Relaxed structures from a DFT study of Rh on Zr's site in ZrO2 (Pca21)

They can include metastable forms and reference structures, such as a clean host or a free molecule. Learned potentials proposed many of the starting structures, and made any amorphous part.

A periodic cell (O64RhZr31, charge -5), relaxed in r2SCAN with forces of up to 0.31 eV/Å left:
96
Lattice="10.5722 0 0 5.2861 -10.1442 0 5.2861 0 -10.1948" pbc="T T T"
Zr 16.001 -3.926 -10.183
Zr 10.693 -3.826 -10.17
Zr 13.253 -6.375 -10.036
Rh 11.439 -8.019 -9.7
O 14.594 -9.978 -8.973
O 11.922 -0.212 -8.971
O 19.8 -10.017 -8.907
O 17.272 -5.293 -8.911
O 12.005 -5.125 -8.855
O 9.349 -4.899 -8.929
O 14.639 -4.909 -8.892
O 6.735 -0.452 -8.804
O 16.541 -7.999 -8.36
O 8.684 -2.268 -8.398
O 13.951 -2.243 -8.382
O 8.599 -7.224 -8.327
O 5.966 -2.961 -8.319
O 11.309 -2.849 -8.335
O 13.932 -7.204 -8.151
Zr 12.95 -8.98 -7.694
Zr 18.384 -9.007 -7.738
O 11.032 -8.266 -7.71
Zr 10.455 -6.318 -7.661
Zr 7.761 -3.91 -7.666
Zr 10.376 -1.181 -7.701
Zr 5.126 -1.132 -7.715
Zr 15.723 -6.268 -7.641
Zr 13.093 -3.882 -7.616
O 11.85 -0.246 -6.454
O 9.177 -9.963 -6.371
O 14.464 -9.993 -6.427
O 9.172 -4.886 -6.377
O 6.526 -5.285 -6.341
O 11.826 -5.302 -6.339
O 14.478 -4.872 -6.336
O 6.536 -0.269 -6.301
O 7.277 -7.994 -5.882
O 15.209 -7.252 -5.811
O 7.259 -2.915 -5.812
O 12.531 -2.917 -5.775
O 4.593 -2.219 -5.818
O 9.898 -2.206 -5.831
O 12.608 -8.026 -5.654
O 9.907 -7.184 -5.71
Zr 16.039 -9.006 -5.218
Zr 10.775 -8.936 -5.149
Zr 8.107 -6.287 -5.104
Zr 13.443 -6.273 -5.069
Zr 5.474 -3.908 -5.067
Zr 10.747 -3.913 -5.086
Zr 8.116 -1.195 -5.099
Zr 13.419 -1.199 -5.13
O 9.381 -9.985 -3.866
O 14.674 -9.969 -3.886
O 11.986 -0.214 -3.924
O 12.029 -5.27 -3.8
O 6.796 -5.242 -3.788
O 9.392 -4.91 -3.811
O 14.707 -4.92 -3.782
O 6.744 -0.183 -3.8
O 5.981 -7.972 -3.508
O 8.684 -7.314 -3.352
O 13.942 -7.267 -3.279
O 5.996 -2.846 -3.288
O 3.344 -2.201 -3.274
O 8.65 -2.237 -3.313
O 11.262 -7.97 -3.231
O 11.272 -2.898 -3.247
Zr 7.689 -8.983 -2.63
Zr 5.128 -1.16 -2.567
Zr 13.074 -8.945 -2.542
Zr 10.362 -6.286 -2.52
Zr 7.775 -3.887 -2.497
Zr 13.06 -3.906 -2.53
Zr 10.416 -1.148 -2.515
Zr 5.223 -6.409 -2.421
O 14.292 -10.134 -1.423
O 1.346 -0.292 -1.396
O 9.13 -9.875 -1.315
O 7.038 -7.561 -1.323
O 11.776 -5.297 -1.263
O 9.133 -4.88 -1.268
O 6.438 -0.168 -1.285
O 6.411 -5.101 -1.242
O 3.837 -4.839 -1.245
O 4.401 -7.304 -0.848
O 12.443 -7.971 -0.709
O 9.786 -7.27 -0.67
O 1.933 -2.928 -0.685
O 7.198 -2.819 -0.724
O 9.881 -2.223 -0.712
O 4.549 -2.137 -0.742
Zr 2.724 -1.118 -0.053
Zr 10.691 -8.973 -0.032
Zr 13.428 -6.289 -0.02
Zr 8.113 -1.135 -0.009

A periodic cell (O64RhZr31, charge -4, atomic moments summing to 1 μB), relaxed in r2SCAN with forces of up to 0.23 eV/Å left:
96
Lattice="10.5722 0 0 5.2861 -10.1442 0 5.2861 0 -10.1948" pbc="T T T"
Zr 16.003 -3.92 -10.183
Zr 10.696 -3.835 -10.179
Zr 13.251 -6.34 -10.099
Rh 11.254 -8.01 -9.737
O 14.603 -9.964 -8.955
O 11.927 -0.215 -8.968
O 19.813 -10 -8.907
O 17.271 -5.289 -8.909
O 12.002 -5.159 -8.855
O 9.339 -4.882 -8.929
O 14.635 -4.916 -8.899
O 6.756 -0.336 -8.818
O 16.538 -7.994 -8.363
O 8.67 -2.243 -8.385
O 13.951 -2.238 -8.378
O 8.603 -7.227 -8.325
O 5.983 -2.924 -8.341
O 11.303 -2.865 -8.342
O 13.884 -7.251 -8.246
Zr 18.379 -9.005 -7.733
O 11.137 -8.203 -7.718
Zr 15.704 -6.272 -7.652
Zr 7.759 -3.905 -7.664
Zr 10.39 -1.196 -7.697
Zr 5.13 -1.115 -7.726
Zr 13.025 -9.024 -7.621
Zr 10.435 -6.288 -7.637
Zr 13.09 -3.887 -7.62
O 9.188 -9.956 -6.375
O 14.465 -10.01 -6.407
O 6.508 -5.291 -6.352
O 9.163 -4.893 -6.375
O 11.847 -0.244 -6.448
O 11.825 -5.303 -6.329
O 14.465 -4.89 -6.345
O 6.541 -0.281 -6.303
O 7.271 -7.996 -5.878
O 15.18 -7.277 -5.846
O 7.258 -2.929 -5.806
O 12.532 -2.917 -5.781
O 4.595 -2.217 -5.835
O 9.897 -2.215 -5.83
O 9.903 -7.198 -5.708
O 12.626 -8.053 -5.628
Zr 16.048 -9.007 -5.203
Zr 10.774 -8.943 -5.137
Zr 8.103 -6.293 -5.099
Zr 13.43 -6.273 -5.061
Zr 5.465 -3.907 -5.08
Zr 10.749 -3.913 -5.077
Zr 8.115 -1.216 -5.082
Zr 13.424 -1.202 -5.134
O 9.379 -9.986 -3.859
O 14.674 -9.969 -3.879
O 11.99 -0.215 -3.921
O 12.027 -5.273 -3.793
O 6.782 -5.248 -3.791
O 9.385 -4.908 -3.809
O 14.701 -4.924 -3.796
O 6.737 -0.196 -3.798
O 5.992 -7.964 -3.503
O 8.674 -7.309 -3.335
O 13.944 -7.261 -3.259
O 5.997 -2.854 -3.289
O 3.35 -2.204 -3.281
O 8.654 -2.236 -3.306
O 11.262 -7.975 -3.228
O 11.27 -2.895 -3.246
Zr 7.701 -8.999 -2.629
Zr 5.128 -1.165 -2.563
Zr 13.076 -8.958 -2.549
Zr 5.216 -6.383 -2.467
Zr 10.366 -6.288 -2.525
Zr 7.773 -3.888 -2.506
Zr 13.055 -3.898 -2.532
Zr 10.423 -1.141 -2.504
O 14.297 -10.127 -1.415
O 1.356 -0.292 -1.388
O 9.133 -9.88 -1.297
O 7.056 -7.605 -1.273
O 11.771 -5.292 -1.26
O 9.118 -4.89 -1.264
O 3.838 -4.84 -1.256
O 6.443 -0.167 -1.284
O 6.423 -5.123 -1.244
O 4.452 -7.272 -0.839
O 12.464 -7.965 -0.708
O 9.787 -7.268 -0.671
O 1.936 -2.929 -0.685
O 7.197 -2.824 -0.726
O 9.88 -2.224 -0.712
O 4.552 -2.142 -0.734
Zr 10.705 -8.968 -0.032
Zr 13.421 -6.276 -0.021
Zr 2.729 -1.13 -0.048
Zr 8.117 -1.136 -0.008

A periodic cell (O64RhZr31, charge -4, atomic moments summing to 1 μB), relaxed in r2SCAN with forces of up to 0.17 eV/Å left:
96
Lattice="10.5722 0 0 5.2861 -10.1442 0 5.2861 0 -10.1948" pbc="T T T"
Zr 15.971 -8.966 -10.189
Zr 13.373 -1.168 -10.179
Zr 18.845 -6.359 -10.131
Rh 10.571 -7.856 -9.833
O 14.599 -9.972 -8.919
O 19.782 -9.985 -8.876
O 17.285 -5.316 -8.941
O 12.021 -5.185 -8.903
O 14.643 -4.908 -8.927
O 9.318 -4.807 -8.899
O 11.915 -0.237 -8.92
O 6.745 -0.288 -8.825
O 13.875 -7.287 -8.394
O 11.291 -2.872 -8.361
O 13.955 -2.226 -8.374
O 16.516 -8.017 -8.314
O 5.983 -2.912 -8.346
O 8.65 -2.207 -8.332
O 8.548 -7.206 -8.165
O 11.261 -8.037 -7.905
Zr 18.333 -9.023 -7.669
Zr 15.708 -6.266 -7.693
Zr 7.747 -3.903 -7.672
Zr 10.384 -1.199 -7.661
Zr 5.127 -1.094 -7.718
Zr 13.023 -9.011 -7.637
Zr 10.402 -6.235 -7.63
Zr 13.079 -3.867 -7.648
O 14.443 -9.97 -6.363
O 6.506 -5.267 -6.388
O 11.807 -5.237 -6.369
O 14.468 -4.863 -6.397
O 11.817 -0.211 -6.39
O 9.182 -9.93 -6.337
O 9.15 -4.868 -6.349
O 6.511 -0.23 -6.296
O 15.177 -7.251 -5.89
O 7.256 -7.985 -5.81
O 7.251 -2.882 -5.808
O 12.533 -2.877 -5.798
O 4.589 -2.182 -5.838
O 9.9 -2.18 -5.802
O 12.579 -8.003 -5.727
O 9.926 -7.199 -5.677
Zr 13.385 -6.239 -5.166
Zr 16.034 -8.96 -5.137
Zr 10.798 -8.938 -5.063
Zr 8.112 -6.293 -5.097
Zr 5.48 -3.86 -5.131
Zr 10.745 -3.877 -5.071
Zr 13.419 -1.174 -5.086
Zr 8.105 -1.165 -5.047
O 6.756 -5.219 -3.853
O 12.015 -0.161 -3.87
O 9.404 -9.973 -3.805
O 14.713 -9.946 -3.824
O 12.026 -5.248 -3.834
O 9.38 -4.889 -3.803
O 14.66 -4.857 -3.845
O 6.786 -0.151 -3.756
O 13.92 -7.252 -3.493
O 6.034 -7.903 -3.397
O 8.651 -7.277 -3.268
O 6.007 -2.849 -3.295
O 3.36 -2.192 -3.259
O 8.673 -2.24 -3.313
O 11.315 -7.955 -3.18
O 11.3 -2.885 -3.243
Zr 5.101 -6.266 -2.624
Zr 7.78 -3.888 -2.552
Zr 7.71 -8.976 -2.522
Zr 10.402 -6.269 -2.537
Zr 13.054 -3.897 -2.524
Zr 5.162 -1.154 -2.527
Zr 10.429 -1.146 -2.478
Zr 13.178 -8.829 -2.412
O 1.374 -0.368 -1.368
O 9 -0.049 -1.381
O 9.161 -9.922 -1.261
O 14.769 -7.531 -1.317
O 11.782 -5.269 -1.307
O 6.471 -5.237 -1.311
O 3.905 -4.913 -1.265
O 9.111 -4.902 -1.27
O 6.453 -0.16 -1.235
O 7.195 -7.891 -0.86
O 9.846 -7.247 -0.7
O 1.981 -2.959 -0.662
O 7.2 -2.876 -0.741
O 9.883 -2.256 -0.701
O 4.569 -2.187 -0.719
O 12.452 -7.979 -0.573
Zr 8.008 -6.293 -0.007
Zr 5.439 -3.893 -0.01
Zr 10.749 -3.94 0.001
Zr 2.744 -1.15 -0.014

A periodic cell (O64RhZr31, charge -5), relaxed in r2SCAN with forces of up to 0.19 eV/Å left:
96
Lattice="10.5722 0 0 5.2861 -10.1442 0 5.2861 0 -10.1948" pbc="T T T"
Zr 13.333 -1.219 -10.185
Zr 18.726 -6.329 -10.113
O 10.216 -6.762 -9.967
O 14.609 -9.962 -8.958
O 14.617 -4.888 -8.955
O 11.93 -0.201 -8.962
O 19.815 -9.995 -8.916
O 17.232 -5.296 -8.938
O 11.995 -5.223 -8.915
O 9.245 -4.703 -8.909
O 6.744 -0.254 -8.871
O 13.847 -7.292 -8.452
O 16.542 -7.98 -8.4
O 5.981 -2.889 -8.375
O 11.292 -2.873 -8.405
O 13.938 -2.226 -8.376
O 8.625 -2.158 -8.325
O 8.496 -7.144 -8.116
Zr 13.01 -8.995 -7.653
Zr 18.353 -9.007 -7.692
O 11.222 -8.093 -7.732
Zr 10.393 -6.305 -7.716
Zr 15.678 -6.256 -7.713
Zr 7.74 -3.877 -7.662
Zr 13.057 -3.904 -7.66
Zr 10.379 -1.201 -7.697
Zr 5.147 -1.101 -7.734
O 9.185 -9.951 -6.39
O 14.453 -9.979 -6.411
O 6.491 -5.275 -6.414
O 11.811 -5.283 -6.387
O 9.164 -4.868 -6.378
O 14.458 -4.916 -6.433
O 11.83 -0.218 -6.444
O 6.539 -0.251 -6.34
O 15.185 -7.274 -5.919
O 7.262 -8.006 -5.838
O 7.258 -2.883 -5.821
O 12.537 -2.902 -5.833
O 4.608 -2.202 -5.846
O 9.915 -2.195 -5.835
O 9.908 -7.171 -5.704
O 12.68 -8.042 -5.614
Zr 16.046 -8.98 -5.182
Zr 10.808 -8.899 -5.178
Zr 8.102 -6.28 -5.126
Zr 13.467 -6.236 -5.062
Zr 5.466 -3.918 -5.083
Zr 10.75 -3.921 -5.116
Zr 8.11 -1.177 -5.088
Zr 13.444 -1.206 -5.127
O 14.718 -9.96 -3.873
O 9.406 -9.943 -3.871
O 6.831 -5.149 -3.914
O 14.541 -4.704 -3.921
O 12.02 -0.196 -3.923
O 12.01 -5.294 -3.829
O 9.417 -4.897 -3.817
O 6.759 -0.193 -3.801
O 6.061 -7.956 -3.459
O 11.29 -7.95 -3.31
O 8.667 -7.273 -3.317
O 14.041 -7.189 -3.275
O 11.32 -2.894 -3.29
O 6.001 -2.837 -3.29
O 8.684 -2.232 -3.335
O 3.346 -2.132 -3.253
Zr 7.735 -8.986 -2.609
Zr 10.421 -6.287 -2.552
Zr 7.774 -3.885 -2.597
Zr 13.095 -3.927 -2.565
Zr 10.463 -1.168 -2.553
Zr 5.148 -1.142 -2.578
Zr 13.095 -8.839 -2.514
Zr 5.236 -6.774 -2.011
O 1.372 -0.34 -1.408
O 8.962 -0.1 -1.441
O 9.152 -9.901 -1.293
O 6.51 -5.178 -1.31
O 11.751 -5.199 -1.317
O 3.864 -5.045 -1.318
O 9.119 -4.876 -1.294
O 6.442 -0.14 -1.258
O 7.096 -7.709 -1.086
O 12.23 -7.776 -0.848
O 9.74 -7.254 -0.74
O 1.993 -2.941 -0.669
O 7.194 -2.869 -0.749
O 4.564 -2.206 -0.749
O 9.892 -2.229 -0.725
Rh 14.932 -8.554 -0.491
Zr 8.023 -6.234 -0.072
Zr 10.68 -8.944 -0.041
Zr 5.395 -3.924 -0.038
Zr 10.745 -3.898 -0.026
Zr 2.739 -1.135 -0.042

A periodic cell (O128RhZr63, charge -5), relaxed in r2SCAN:
192
Lattice="0 10.1442 10.1948 0 10.1442 -10.1948 -10.5722 10.1442 0" pbc="T T T"
O -1.382 10.288 -8.899
O -3.891 15.052 -8.929
O -6.516 15.416 -8.937
O -9.131 19.876 -8.814
O -7.188 18.066 -8.364
O -1.985 13.093 -8.302
Zr -0.18 9.042 -7.719
Zr -2.776 11.308 -7.708
Zr -5.446 14.048 -7.687
Zr -8.115 16.429 -7.651
O -10.124 22.185 -7.662
O -1.42 10.347 -6.36
O -4.069 15.036 -6.382
O -6.716 15.402 -6.382
O -9.327 20.029 -6.314
O -5.979 13.034 -5.88
O -0.715 7.957 -5.81
O -3.327 12.332 -5.784
O -8.612 17.387 -5.799
O -3.353 17.409 -5.838
O -5.991 18.102 -5.82
O -0.69 13.141 -5.646
O -8.538 22.417 -5.618
Zr -10.386 21.51 -5.173
Zr -2.461 8.976 -5.115
Zr -5.12 11.36 -5.115
Zr -7.778 14.031 -5.109
Zr -2.488 14.055 -5.103
Zr -10.411 16.408 -5.08
Zr -5.13 16.4 -5.111
Zr -7.772 19.121 -5.114
O -6.494 10.311 -3.864
O -1.181 5.239 -3.805
O -3.857 9.972 -3.835
O -1.215 10.37 -3.842
O -9.082 15.062 -3.807
O -3.874 15.053 -3.816
O -6.491 15.409 -3.827
O -1.229 15.429 -3.82
O -9.157 20.119 -3.817
O -3.855 20.124 -3.822
O -6.513 20.5 -3.828
O -9.149 25.194 -3.807
O -7.154 12.976 -3.401
O -1.943 7.975 -3.272
O -4.591 12.344 -3.258
O -9.873 17.447 -3.286
O -4.595 17.433 -3.29
O -7.236 18.121 -3.26
O -1.941 18.076 -3.326
O -1.981 13.08 -3.217
O -9.907 22.479 -3.228
O -7.245 23.23 -3.21
Zr -2.777 6.246 -2.555
Zr -5.459 8.979 -2.565
Zr -0.163 8.995 -2.584
Zr -8.17 11.322 -2.606
Zr -2.817 11.352 -2.577
Zr -0.179 14.054 -2.568
Zr -2.819 16.431 -2.551
Zr -5.464 19.125 -2.558
Zr -8.12 21.507 -2.584
Zr -5.519 14.038 -2.525
Zr -8.102 16.407 -2.519
Zr -0.077 3.756 -2.43
O -1.587 20.306 -1.408
O -4.07 9.968 -1.29
O -6.694 10.42 -1.309
O -1.443 10.368 -1.293
O -8.824 12.732 -1.297
O -4.095 15.018 -1.27
O -9.44 15.194 -1.254
O -6.722 15.435 -1.281
O -1.448 15.419 -1.277
O -9.378 20.141 -1.293
O -4.151 20.13 -1.273
O -6.754 20.504 -1.29
O -9.377 25.183 -1.269
O -1.453 5.322 -1.25
O -0.915 2.845 -0.882
O -6.013 7.99 -0.75
O -3.367 7.292 -0.741
O -0.719 8.017 -0.732
O -3.38 12.341 -0.725
O -6.072 13.028 -0.67
O -0.725 13.055 -0.725
O -3.386 17.409 -0.739
O -8.662 17.484 -0.726
O -6.011 18.121 -0.719
O -0.709 18.083 -0.719
O -8.65 22.497 -0.722
O -3.424 22.49 -0.725
O -6.014 23.206 -0.729
O -8.628 27.526 -0.677
Zr -2.434 3.87 -0.012
Zr -5.141 6.291 -0.015
Zr -7.832 9.049 -0.036
Zr -2.499 8.986 -0.031
Zr -5.155 11.336 -0.028
Zr -2.505 14.05 -0.026
Zr -5.163 16.391 -0.016
Zr -10.449 16.455 0.019
Zr -7.787 19.139 -0.023
Zr -2.486 19.147 -0.003
Zr -10.43 21.499 -0.033
Zr -5.157 21.494 -0.02
Zr -7.778 24.209 -0.028
Zr -10.418 26.57 0.019
Zr -7.902 13.932 0.169
Rh -9.722 12.286 0.524
O -6.519 10.33 1.241
O -1.244 10.357 1.246
O -9.175 20.131 1.235
O -1.238 5.28 1.267
O -3.877 9.973 1.262
O -3.871 15.04 1.272
O -9.151 15.189 1.336
O -6.507 15.431 1.306
O -1.234 15.385 1.263
O -3.943 20.088 1.255
O -6.537 20.503 1.262
O -9.148 25.158 1.281
O -4.567 7.286 1.806
O -1.944 7.96 1.788
O -4.614 12.341 1.829
O -1.96 13.032 1.79
O -4.598 17.409 1.833
O -9.859 17.478 1.845
O -1.923 18.044 1.798
O -7.233 18.142 1.824
O -9.884 22.487 1.795
O -4.583 22.48 1.816
O -7.218 23.183 1.782
O -9.908 27.496 1.874
O -7.235 13.118 2.083
Zr -0.132 3.847 2.546
Zr -2.805 6.245 2.519
Zr -5.478 8.978 2.527
Zr -0.189 8.986 2.513
Zr -8.193 11.317 2.526
Zr -2.832 11.35 2.528
Zr -0.169 14.047 2.528
Zr -2.808 16.41 2.537
Zr -5.451 19.13 2.521
Zr -8.095 21.49 2.499
Zr -5.447 14.058 2.571
Zr -8.071 16.441 2.571
O -1.417 5.292 3.814
O -4.065 9.957 3.814
O -6.68 10.336 3.809
O -1.451 10.327 3.784
O -4.06 15.051 3.838
O -1.428 15.416 3.82
O -9.343 20.096 3.76
O -4.062 20.119 3.809
O -6.71 20.497 3.797
O -9.379 25.167 3.836
O -9.328 15.021 3.851
O -6.689 15.449 3.851
O -0.705 7.968 4.347
O -3.36 12.348 4.345
O -0.745 13.009 4.276
O -8.634 22.498 4.271
O -8.64 17.414 4.404
O -3.356 17.427 4.367
O -5.992 18.115 4.359
O -5.938 13.093 4.471
Zr -10.427 21.461 5.004
Zr -2.48 8.964 5.095
Zr -5.124 11.336 5.082
Zr -7.751 14.048 5.105
Zr -2.451 14.038 5.1
Zr -10.421 16.413 5.099
Zr -5.119 16.419 5.095
Zr -7.76 19.129 5.068
O -1.202 10.338 6.32
O -9.17 20.113 6.28
O -3.846 15.05 6.371
O -6.498 15.43 6.385
O -9.861 22.514 6.663
O -1.926 13.005 6.837
O -4.599 12.349 6.923
O -9.884 17.424 6.942
O -4.579 17.427 6.916
O -7.23 18.112 6.905
Zr -5.441 14.05 7.638
Zr -0.163 9.033 7.695
Zr -2.785 11.358 7.665
Zr -8.119 16.442 7.654
O -9.211 20.01 8.803
O -4.079 15.057 8.917
O -6.72 15.434 8.915

A periodic cell (O128RhZr63, charge -4, atomic moments summing to 1 μB), relaxed in r2SCAN with forces of up to 0.10 eV/Å left:
192
Lattice="0 10.1442 10.1948 0 10.1442 -10.1948 -10.5722 10.1442 0" pbc="T T T"
O -1.386 10.325 -8.884
O -3.879 15.003 -8.947
O -6.513 15.402 -8.935
O -9.1 20.019 -8.839
O -7.195 18.077 -8.345
O -2.055 13.11 -8.127
Zr -0.171 9.062 -7.733
Zr -2.835 11.284 -7.653
Zr -5.446 14.036 -7.672
Zr -8.101 16.413 -7.66
O -1.415 10.358 -6.351
O -4.072 15.03 -6.381
O -6.716 15.397 -6.379
O -9.344 20.047 -6.324
O -0.711 7.978 -5.823
O -5.981 13.032 -5.826
O -8.615 17.392 -5.806
O -3.363 17.423 -5.831
O -5.995 18.096 -5.815
O -3.344 12.298 -5.734
O -0.683 13.105 -5.656
O -8.55 22.405 -5.641
Zr -2.464 8.961 -5.106
Zr -5.132 11.333 -5.093
Zr -7.77 14.021 -5.107
Zr -2.486 14.027 -5.1
Zr -10.407 16.432 -5.137
Zr -5.12 16.402 -5.107
Zr -7.768 19.107 -5.092
Zr -10.39 21.49 -5.126
O -1.227 5.284 -3.854
O -9.121 15.073 -3.86
O -3.859 9.951 -3.821
O -6.5 10.307 -3.827
O -1.212 10.342 -3.821
O -3.868 15.038 -3.823
O -6.499 15.417 -3.821
O -1.225 15.402 -3.812
O -9.148 20.1 -3.804
O -3.823 20.142 -3.794
O -6.492 20.491 -3.812
O -9.152 25.175 -3.8
O -1.944 7.959 -3.267
O -7.196 13.012 -3.318
O -9.873 17.425 -3.291
O -4.584 17.428 -3.284
O -7.227 18.114 -3.261
O -1.923 18.051 -3.33
O -4.596 12.318 -3.244
O -1.975 13.05 -3.219
O -9.896 22.459 -3.219
O -7.227 23.193 -3.235
Zr -0.199 3.881 -2.632
Zr -2.806 6.234 -2.554
Zr -0.17 8.965 -2.562
Zr -2.812 11.324 -2.564
Zr -5.482 14.023 -2.553
Zr -0.179 14.035 -2.557
Zr -8.095 16.404 -2.568
Zr -2.812 16.413 -2.554
Zr -8.107 21.485 -2.565
Zr -5.454 8.957 -2.549
Zr -8.158 11.317 -2.524
Zr -5.426 19.137 -2.547
O -1.594 20.252 -1.387
O -1.099 2.619 -1.31
O -1.399 5.242 -1.264
O -4.058 9.945 -1.276
O -1.437 10.332 -1.276
O -6.665 10.378 -1.276
O -4.096 15.023 -1.278
O -9.39 15.052 -1.313
O -6.746 15.403 -1.274
O -1.447 15.397 -1.28
O -9.375 20.1 -1.277
O -6.758 20.474 -1.274
O -9.373 25.158 -1.268
O -4.152 20.146 -1.246
O -8.665 12.415 -0.865
O -3.35 7.261 -0.737
O -5.996 7.951 -0.744
O -0.717 7.956 -0.724
O -3.36 12.324 -0.725
O -6.006 13.045 -0.708
O -0.72 13.03 -0.718
O -8.662 17.412 -0.741
O -3.382 17.403 -0.737
O -6.015 18.098 -0.724
O -0.713 18.062 -0.702
O -8.645 22.472 -0.72
O -6.017 23.182 -0.732
O -8.607 27.487 -0.663
O -3.429 22.469 -0.583
Zr -5.121 6.238 -0.023
Zr -7.811 9.01 -0.02
Zr -2.489 8.957 -0.01
Zr -5.141 11.329 -0.027
Zr -7.854 14.002 -0.003
Zr -2.501 14.036 -0.025
Zr -10.427 16.38 -0.011
Zr -5.149 16.39 -0.015
Zr -7.796 19.099 -0.02
Zr -2.508 19.131 0.015
Zr -10.424 21.472 -0.022
Zr -5.186 21.476 0.014
Zr -7.776 24.184 -0.02
Zr -10.412 26.554 0.013
Zr -2.308 3.784 0.074
Rh -0.025 2.265 0.39
O -1.263 5.343 1.299
O -3.874 9.955 1.271
O -6.496 10.32 1.268
O -1.234 10.342 1.263
O -3.878 15.024 1.258
O -9.142 15.104 1.299
O -6.51 15.406 1.287
O -1.236 15.387 1.253
O -9.175 20.099 1.255
O -3.962 20.06 1.284
O -6.563 20.469 1.279
O -9.145 25.162 1.276
O -4.576 7.257 1.803
O -1.962 7.975 1.824
O -4.612 12.337 1.806
O -7.285 13.015 1.825
O -1.961 13.026 1.797
O -9.871 17.434 1.822
O -4.603 17.399 1.822
O -7.236 18.1 1.813
O -1.923 18.063 1.819
O -9.876 22.479 1.787
O -7.227 23.168 1.798
O -4.639 22.429 1.89
O -9.883 27.54 1.854
O -9.916 12.221 2.357
Zr -2.824 6.241 2.524
Zr -5.456 8.952 2.54
Zr -0.187 8.96 2.534
Zr -2.828 11.33 2.527
Zr -5.487 14.024 2.534
Zr -0.162 14.04 2.508
Zr -2.82 16.412 2.516
Zr -5.474 19.107 2.534
Zr -8.111 21.473 2.516
Zr -0.176 3.905 2.582
Zr -8.111 11.272 2.565
Zr -8.095 16.412 2.564
O -1.433 5.292 3.844
O -4.081 9.966 3.832
O -6.698 10.318 3.835
O -1.456 10.339 3.813
O -4.1 15.048 3.789
O -6.719 15.405 3.83
O -1.423 15.436 3.784
O -9.37 20.115 3.79
O -4.071 20.087 3.831
O -6.722 20.484 3.82
O -9.373 25.177 3.809
O -9.34 15.038 3.856
O -3.39 12.363 4.295
O -0.72 13.03 4.266
O -8.637 22.5 4.298
O -0.704 7.966 4.358
O -5.985 13.038 4.388
O -8.648 17.423 4.387
O -3.353 17.41 4.364
O -6.004 18.098 4.363
Zr -2.495 14.056 4.998
Zr -2.486 8.979 5.127
Zr -5.093 11.335 5.12
Zr -7.769 14.032 5.116
Zr -10.425 16.422 5.119
Zr -5.13 16.406 5.082
Zr -7.781 19.127 5.096
Zr -10.432 21.484 5.058
O -3.856 15.043 6.333
O -9.158 20.141 6.311
O -1.173 10.343 6.359
O -6.504 15.415 6.371
O -1.942 13.009 6.647
O -9.815 22.551 6.769
O -9.87 17.41 6.945
O -4.574 17.406 6.912
O -7.224 18.093 6.909
O -4.556 12.362 6.951
Zr -5.441 14.052 7.639
Zr -0.159 9.014 7.71
Zr -8.111 16.42 7.661
Zr -2.695 11.468 7.777
O -9.189 19.927 8.81
O -4.077 15.053 8.876
O -6.717 15.404 8.915
